* rhombohedral Ba2Mg15Zn2 (R-3m): r²SCAN ε″ (interband, 0.5 eV) 109, ε″ (interband, 0.75 eV) 56, ε″ (interband, 1 eV) 53, ε″ (interband, 1.25 eV) 44, ε″ (interband, 1.5 eV) 38, ε″ (interband, 2 eV) 17
* Zr3N4 (Pnma): r²SCAN r2SCAN band gap without spin-orbit coupling 1.42 eV [experiment: band gap = 1.8 eV (optical absorption)]
* orthorhombic UICl2 (Cmcm): r2SCAN+rVV10 saturation magnetisation μ_0M_s 0.31 T
* tetragonal La2Pt4GeSi3 (P-4m2): r²SCAN La 5d PDOS at E_F (states/eV/La atom) 0.69, La 4f PDOS at E_F (states/eV/La atom) 0.090, Pt 5d PDOS at E_F (states/eV/Pt atom) 0.31, Ge 4s PDOS at E_F (states/eV/Ge atom) 0.034, Ge 4p PDOS at E_F (states/eV/Ge atom) 0.23, Si 3p PDOS at E_F (states/eV/Si atom) 0.41
* C12H10CrO3S (P21): r2SCAN+rVV10 shifted to the HSE06 gap refractive index (589 nm, 15° from c) 1.91, index of refraction along b at a wavelength of 589 nm 1.93, 589 nm refractive index along an indicatrix axis inclined at 17° to a 2.00
* orthorhombic ZrVIr (Amm2): r²SCAN ε″ (interband, 0.5 eV) 89, ε″ (interband, 0.75 eV) 68, ε″ (interband, 1 eV) 58, ε″ (interband, 1.25 eV) 48, ε″ (interband, 1.5 eV) 38, ε″ (interband, 2 eV) 29
* monoclinic Al2Ge2O7 (P2_1/c): r²SCAN bulk modulus B_0 133 GPa
* hexagonal Hf3N (P6_322): r²SCAN absorptive part ε_2 of the interband dielectric function averaged from 800 to 2500 nm 37
* orthorhombic Pt5In3 (Cmmm): r²SCAN abs. cross section per particle volume (small sphere in water, 400–700 nm) 16 μm²/μm³, abs. cross section per particle volume (small sphere in water, 700–1350 nm) 4.6 μm²/μm³
* CuAu-ordered CuAlSe2 (P-4m2): r2SCAN+rVV10 m* of holes parallel to the (001) plane 0.50 m_0, effective hole mass along the crystallographic c axis 1.5 m_0
* Rb2KCrOF5 (Fmm2): r2SCAN+U saturation magnetisation μ_0M_s 0.14 T
* rhombohedral ZrH2Po (R3m): r2SCAN shifted to the HSE06 gap refractive index at 589 nm (E ⊥ c) 2.78, real part of the refractive index for E ∥ c at 589 nm 4.23
* rhombohedral BiInSe3 (R3m): r2SCAN+rVV10 energy separation ΔE to the next valence band 0.64 eV
* orthorhombic Ca2Ag2Ga (Immm): r²SCAN average Bader charge of Ca 1.36 e, average Bader charge of Ag -0.97 e, average Bader charge of Ga -0.79 e
* tetragonal V5Cr4Pd (P4/mmm): r²SCAN V 3d PDOS at E_F (states/eV/V atom) 0.99, Cr 3d PDOS at E_F (states/eV/Cr atom) 0.49, Pd 4d PDOS at E_F (states/eV/Pd atom) 0.38
* half-Heusler HoPtSb: HSE (remark: 4f levels left out) computed band gap 0.73 eV
* WIr5 (Cmmm): r²SCAN volume per atom 14.4 A^3/atom
* orthorhombic TbWB4 (Pbam): r²SCAN (remark: 4f levels left out) first-order pressure coefficient of the electronic gap -6.0 meV/GPa, computed band gap volume deformation potential 1.39 eV, computed change in the smallest direct energy gap per unit volumetric strain 0.59 eV, bulk modulus 230 GPa
* monoclinic PtTe5 (P2/m): r2SCAN+rVV10 bulk modulus B_0 42 GPa
* trigonal Mn2CrO6 (P-31m): r2SCAN+U absorptive part ε_2 of the interband dielectric function averaged from 800 to 2500 nm 4.6
* monoclinic Y5Sc4Mg (P2/m): r²SCAN volume dependence of the magnetic moment, ∂ln m/∂ln V 0.56, bulk modulus 45.6 GPa
* rhombohedral Mg5Nb3N8 (R-3m): r²SCAN ε″ (interband, 0.5 eV) 3.4, ε″ (interband, 0.75 eV) 1.4, ε″ (interband, 1 eV) 0.41, ε″ (interband, 1.25 eV) 0.91, ε″ (interband, 1.5 eV) 0.78, ε″ (interband, 2 eV) 2.1
* tetragonal LaMgGeH (P4/nmm): r²SCAN Drude plasma frequency 0.54 eV, Fermi velocity v_F (rms) 3.00 ×10⁵ m/s, λ × ρ_0 548 ×10⁻¹⁶ Ω m²
* monoclinic K3LiU2Te6 (C2/m): r2SCAN+rVV10 volume per atom 35.1 A^3/atom